Compound	Symmetry	Theory	Result	measured
rhombohedral La₄O₁₂Ti₃	R3̄	HSE06	calculated min. direct gap 4.56 eV	band gap 3.95 eV (powder, diffuse reflectance onset)
monoclinic BCuSSe	Cc	r2SCANh	calculated min. direct gap 2.27 eV; calculated band gap with SOC 2.26 eV; crystallographic density D_x 5.00 g cm⁻³; formation energy with respect to competing phases 10 meV atom⁻¹	-
KNaTiO3	C2/c	HSE06	calculated min. direct gap 5.48 eV	-
BiAl(BO3)2	C2	HSEsol	calculated min. direct gap 5.99 eV; crystallographic density D_x 4.28 g cm⁻³; formation energy with respect to competing phases 52 meV atom⁻¹	-
orthorhombic BaO₄TlV	Pnma	HSE06	calculated min. direct gap 4.90 eV; calculated band gap with SOC 4.54 eV	-
orthorhombic ordered ZnSn₀.₅Si₀.₅N₂	Pmn2₁	HSE06	calculated min. direct gap 2.59 eV; calculated band gap with SOC 2.59 eV; crystallographic density D_x 5.90 g cm⁻³; formation energy with respect to competing phases 34 meV atom⁻¹	-
rocksalt OSr	-	HSE06	calculated min. direct gap 4.88 eV; calculated band gap with SOC 4.77 eV	smallest direct gap 5.79 eV (NaCl structure, 2 K, at X), band gap 5.9 eV (rock-salt)
CrVO4-type O₄PTl	-	HSE06	calculated min. direct gap 2.97 eV; calculated band gap with SOC 2.56 eV	-